PET-OMAD-S (machine-learned potential) run on ZrRu6P4 in P-6m2 finished: frequency of the lowest Γ-point optical mode (negative values denote imaginary frequencies) = 48.05 1/cm
GGA-PBEsol run on Ni2TiCa in No. 123 (remark: without LO-TO splitting) finished: highest Γ-point phonon frequency = 261 1/cm
r²SCAN run on MoVNb4 in No. 164 finished: out-of-plane (c-axis) ρλ product = 6.016 10⁻¹⁶ Ω m²
HSE run on Sr2PtAu in P4/mmm finished: density of states N(E) averaged over approximately E_F ± 0.2 eV = 0.398 states/eV per atom, average v_F = 6.963 10⁵ m/s, G_VRH = 21.53 GPa, modulus of elasticity (Hill average) = 55.75 GPa, C11 = 77.26 GPa, C12 = 31.40 GPa
PET-OMat-S (machine-learned potential) run on RuMo2Ti in No. 216, at 9 GPa finished: volume = 14.6 Å³/atom
optB86b-vdW run on AuNbTi2 in No. 225 finished: volume = 16.5 Å³/atom
r²SCAN run on Mo3Nb5 in No. 123, at 6 GPa finished: computed bandgap = 0.00 eV
PET-OMat-S (machine-learned potential) run on Zn5S2Se2Te in No. 119 finished: formation energy = -0.68 eV/atom
r2SCANh run on Ga2In2As3P in No. 5 (remark: doubtful: it includes the strain energy of another functional's geometry) finished: formation energy referenced to the I-42d phases of InGaP2 and InGaAs2 = 3.155 meV atom⁻¹
DFT-LDA run on ZnSiN2 in I-42d finished: Debye temperature from elastic constants = 771.7 K
HSE run on Rb2TeSOF4 in Cm finished: computed bandgap = 3.48 eV
BLYP+U run on GdNaSe2 in No. 166, biaxially strained by -1.6% in the (0001) plane finished: net magnetization = 1.75 μ_B/atom
r²SCAN run on AlNi2Pd in No. 123, under uniaxial strain of -0.5% in the [001] direction finished: volume = 12.2 Å³/atom
PET-MAD-S 1.6 (machine-learned potential) run on PbHfO4 in No. 109 (remark: doubtful: the cell and its end members may not have kept one structure) finished: formation energy referenced to the P42/mnm phases of PbO2 and HfO2 = 38.32 meV atom⁻¹
GGA-PBEsol run on beta-molybdenum monoboride in No. 63 finished: volume = 10.2 Å³/atom [measured: MoB (I41/amd): volume = 10.23 Å³/atom (diffraction)]
GGA-PBEsol run on Pt (platinum) in No. 166 finished: electron-phonon resistivity at 300 K = 15.2 μΩ-cm [measured: Pt (face-centered cubic, Fm-3m): resistivity = 10.6 μΩ cm]